DFT results

Compound	Space group	Theory	E$_{f}$ [eV/atom]	experiment
hexagonal hafnium oxide HfO$_{2}$	P6$_{3}$/mmc	DFT (PBE)	-2.83	HfO2 (phase not stated): formation enthalpy = -271.5 kcal/mol (298 K)
As4S4·2H2O	P1	r²SCAN+D4	-0.51	-
orthorhombic Zr$_{3}$Be$_{5}$Zn intermetallic	Amm2	r2SCAN meta-GGA	-0.21	-
rhombohedral Mn$_{3}$B$_{2}$O$_{6}$	R32	r²SCAN+U	-2.30	-
tetragonal MnFe$_{2}$Au intermetallic	P4/nmm	r2SCAN meta-GGA	-0.04	-
rhombohedral lithium hydride LiH	R3m	DFT (PBE)	-0.38	LiH (Fm-3m): formation enthalpy = -91 kJ/mol (300 K, NIST-JANAF thermochemical tables)
tetragonal U$_{2}$Au$_{2}$Bi intermetallic	I4/mmm	DFT (PBE)	-0.04	-
CoPtI4	P42/mcm	r²SCAN+U+rVV10	-0.11	-